CuNb3O8 (P21/c): calculated and measured properties

### Volume
| source | value | notes |
|---|---|---|
| expt. | 11.67 Å³/atom | diffraction |
| HSE | 11.75 Å³/atom | calculated |
| AM05 | 11.5 Å³/atom | calculated |
| GGA-PBEsol | 11.39 Å³/atom | calculated |
| DFT-LDA | 11.04 Å³/atom | calculated |
| MS2 | 11.52 Å³/atom | calculated |
| vdW-DF2 | 12.6 Å³/atom | calculated |
| r²SCAN0 | 11.55 Å³/atom | calculated |
| revPBE | 12.28 Å³/atom | calculated |
| GGA-PBE | 11.93 Å³/atom | calculated |
| B3LYP | 12.19 Å³/atom | calculated |
| r²SCAN | 11.56 Å³/atom | calculated |
| PBE0 | 11.75 Å³/atom | calculated |
| r²SCAN+rVV10 | 11.43 Å³/atom | calculated |
| r²SCAN+D4 | 11.47 Å³/atom | calculated |

### Direct gap
| source | value | notes |
|---|---|---|
| expt. | 1.45 eV | smallest direct gap, powder, optical absorption edge |
| MS2 | 0.86 eV | calculated |
| r²SCAN+D4 | 0.93 eV | calculated |
| HSE | 1.86 eV | calculated |
| DFT-LDA | 0.89 eV | calculated |
| DD-RSH-CAM with spin-orbit coupling, on the r²SCAN structure | 2.60 eV | calculated |
| GGA-PBE | 0.87 eV | calculated |
| GGA-PBEsol | 0.88 eV | calculated |
| BEEF-vdW | 0.93 eV | calculated |
| AM05 | 0.89 eV | calculated |
| PBE0 | 2.90 eV | calculated |
| DD-r²SCANH with spin-orbit coupling, on the r²SCAN structure | 1.64 eV | calculated |
| B3LYP, on the r²SCAN structure | 2.22 eV | calculated |
| r²SCAN+rVV10 | 0.93 eV | calculated |
| r²SCAN | 0.93 eV | calculated |

### Band gap
| source | value | notes |
|---|---|---|
| expt. | 1.27 eV | powder, optical absorption edge |
| expt. | 1.3 eV | 300 K |
| DFT-LDA | 0.79 eV | calculated |
| GGA-PBEsol | 0.78 eV | calculated |
| revPBE | 0.83 eV | calculated |
| vdW-DF-cx | 0.79 eV | calculated |
| r²SCAN with its own U and V, on the r²SCAN structure | 1.23 eV | calculated |
| HLE17, on the r²SCAN structure | 0.84 eV | calculated |
| r²SCAN | 0.85 eV | calculated |
| GGA-PBE | 0.79 eV | calculated |
| revTPSS | 0.75 eV | calculated |
| CAM-B3LYP, on the r²SCAN structure | 4.63 eV | calculated |
| r²SCAN0 | 2.90 eV | calculated |
| B3LYP, on the r²SCAN structure | 2.14 eV | calculated |
| mTASK, on the r²SCAN structure | 0.94 eV | calculated |
| BEEF-vdW | 0.87 eV | calculated |